First-principles data

We ran DFT-r2SCAN on V2TiO7 in C2/m and found that its heat of formation is -2.69 eV atom⁻¹.
We ran DFT-r2SCAN on Ti2CrO6 in P42/mnm and found that its crystal density is 4.46 g/cm^3, its energy relative to the most stable decomposition products is 58 meV per atom and its cohesive energy per atom is 6.21 eV atom⁻¹.
When WV6Se11S3 in R3 is calculated with r²SCAN+D4 (remark: the magnetic order is undecided), the net magnetization is 0.00 μ_B/atom.
When orthorhombic scandium tungstate is calculated with DFT-HSE06, the mean atomic volume is 18.6 A^3/atom. In the lab, it shows a volume of 18.19 Å³/atom (150 K, diffraction).
We ran DFT-r2SCAN on digallium trisulfide in R-3m and found that its r2SCAN high-frequency relative permittivity is 8.37. In the lab, Ga2S3 (γ, F-43m) shows an electronic permittivity of 5.8 (298 K, infrared reflectivity).
When Sc3CsTe4 in R-3m is calculated with DFT-r2SCAN, the bulk elastic modulus is 42 GPa.
We ran r²SCAN+rVV10 on AgBS2 in I-42d and found that its bulk elastic modulus is 102 GPa.
We ran r²SCAN+rVV10 on Cs2B4C5N3 in R-3m and found that its mean atomic volume is 18.2 A^3/atom.